Calculated properties

With vdW-DF-cx, we obtain for tetragonal In1 Ir3 (I4/mmm, tetragonal) a volume of 15.3 A^3/atom. Calculations on cubic Ba3 O1 Zn1 (Pm-3m, cubic) with GGA-PBEsol yield a volume of 31.0 A^3/atom. Calculations on Sn3Si6C (Imm2) with rev-vdW-DF2 yield a volume of 22.3 A^3/atom. Calculations on cubic Ca1 Sn1 Sr1 (F-43m, cubic) with PET-OMat-S (machine-learned potential) yield a volume of 39.7 A^3/atom. In experiments on Ca1 Sn1 Sr1 (Pnma), the volume is 35.12 Å³/atom (diffraction). With TM, we obtain for TaNb2VN4 (Pmm2) a volume of 10.3 A^3/atom. Calculations on monoclinic Nb2 Ta3 (C2/m, monoclinic) with mBEEF yield a volume of 17.4 A^3/atom. With optB88-vdW, we obtain for hexagonal Ag2 Al1 (P-62m, hexagonal) a volume of 17.2 A^3/atom. With GGA-PBEsol, we obtain for HfPtPdCu (I-4m2) (+1.6% biaxial strain in the (001) plane) a volume of 15.3 A^3/atom. Calculations on tetragonal Cd1 Cl1 F2 Rb1 (P4mm, tetragonal) with MS-PBEl yield a volume of 24.7 A^3/atom. Calculations on cubic Au1 Ga1 La1 Sr1 (F-43m, cubic) with MS-PBEl yield a volume of 27.6 A^3/atom. With PET-MAD-S 1.6 (machine-learned potential), we obtain for orthorhombic C3 Ge2 Si1 (Imm2, orthorhombic) a volume of 11.7 A^3/atom. Calculations on tetragonal Au3 Mg2 Sc2 Zn1 (P-4m2, tetragonal) with r2SCAN+SOC yield a volume of 18.0 A^3/atom. With r2SCAN+rVV10, we obtain for tetragonal Ni1 Ta3 W2 (P4/mmm, tetragonal) a volume of 15.9 A^3/atom. Calculations on monoclinic Cd1 Cu2 S1 Se3 Si1 (Cm, monoclinic) (ε_[100] = +0.8%, uniaxial) with PBE0 yield a volume of 21.9 A^3/atom. With GGA-PBEsol, we obtain for tetragonal Al3 Fe4 (I4/mmm, tetragonal) a volume of 12.1 A^3/atom. Calculations on rhombohedral As1 Lu1 Sc1 Te1 (R3m, rhombohedral) with HSE yield a volume of 24.0 A^3/atom.